Computed values

Formula	Symmetry	Case	Method	Remark	Result	experiment
orthorhombic PdSe2	-	single point on the r2SCAN geometry	LC-ωPBE	-	computed minimum direct band gap 6.12 eV	-
rutile F2Mn	P4_2/mnm, tetragonal	-	HSEsol	-	spin moment per Mn atom 4.23 Bohr magnetons	ordered moment = 5 μB (rutile, for Mn)
tetragonal FeTe	P4/nmm, tetragonal	-	r2SCANh	-	enthalpy of formation -0.24 eV/atom	-
Ruddlesden-Popper O4Sr2Ti	-	-	HSE06+D3	-	volume per atom 13.1 Å³ per atom	volume = 13.58 Å³/atom (diffraction)
B6P	R-3m	-	LDA	-	longitudinal sound speed c_l 13.3 km/s; transverse acoustic velocity 8.55 km/s; Debye temperature 1370 K	Debye temperature = 1160 K (boron carbide type, from elastic constants, sound velocities)
monoclinic Se3Zr	P2_1/m, monoclinic	-	PBEsol	-	lattice parameter a 5.350 angstrom; b-axis length 3.721 angstrom; c-axis lattice parameter 9.501 angstrom; β angle 97.33 °	a = 5.415, b = 3.753, c = 9.473 Å (295 K, powder X-ray diffraction, on the paper's own axes)
cubic perovskite Cl3MnTl	Pm-3m, cubic	-	HSE06	-	incompressibility 35 GPa	-
rock-salt INa	-	-	r2SCAN+D4	without LO-TO splitting	maximum zone-center phonon frequency (no LO-TO splitting) 120 cm⁻¹	INa (Fm-3m): highest zone-centre phonon = 115 cm⁻¹ (film, far-infrared transmission)
chalcopyrite AgAlTe2	-	after r2SCAN+rVV10 structural relaxation	LC-ωPBE	-	computed bandgap 6.61 eV	band gap = 2.2 eV (chalcopyrite)
cubic Rb2S	-	-	r2SCAN+rVV10	-	lattice parameter a 7.707 angstrom	a = 7.67 Å (C1 (fluorite type))
orthorhombic Ba2InSbSe5	Cmc2_1, orthorhombic	-	revPBE	-	volume per atom 32.1 Å³ per atom	volume = 29.56 Å³/atom (153 K, diffraction)
tetragonal NaO10Te4Y	P4_2/nbc, tetragonal	-	r2SCAN+D4	-	enthalpy of formation -1.72 eV/atom	-
rock-salt SYb	-	-	revTPSS	-	lattice parameter a 5.503 angstrom	a = 5.68 Å
tetragonal As2CuO4	P4_2/mbc, tetragonal	-	revPBE+D3, Reuss's bound, as under hydrostatic pressure	-	incompressibility 32 GPa	-
Ag2VI3O11	Pbca	on the r2SCAN+rVV10 structure	HLE17	-	computed bandgap 0.87 eV	-
AuSe	C2/m	-	r2SCAN	-	volume per atom 25.1 Å³ per atom	volume = 23.02 Å³/atom (diffraction)
rhombohedral I3Sb	R-3, rhombohedral	-	HSE06	-	volume per atom 49.3 Å³ per atom	volume = 42.20 Å³/atom (diffraction)
orthorhombic FeNdO3	-	-	B3LYP	4f levels left out	computed minimum direct band gap 3.53 eV	optical gap = 2.06 eV (orthorhombic)
cubic GdRh2	Fd-3m, cubic	-	revPBE	-	enthalpy of formation -0.71 eV/atom	formation enthalpy = -196.2 kJ/mol (powder, direct synthesis calorimetry)
rock-salt HLi	-	-	PBEsol	-	enthalpy of formation -0.45 eV/atom	formation enthalpy = -0.4686 eV/atom (rock-salt, 298 K)
cubic Al2CuO4	Fd-3m, cubic	-	PBEsol	-	lattice parameter a 8.082 angstrom	a = 8.07 Å (spinel)
lithiophilite (LiMnO4P)	-	single point on the r2SCAN geometry	HSE06	on the structure from r²SCAN, of the electrons alone, at long wavelengths	RI 1.67; birefringence δ 0.0139	refractive index = 1.666 (lithiophilite, at 589 nm, middle principal value), size of the birefringence = 0.014 (lithiophilite, at 589 nm, approximate maximum birefringence)
TiNiSb	F-43m	on the r2SCAN structure	HSE06	-	computed bandgap 0.00 eV	-
orthorhombic perovskite O3PbSr	-	single point on the r2SCAN geometry	G0W0 from PBE	-	computed minimum direct band gap 1.42 eV	band gap = 1.76 eV (optical)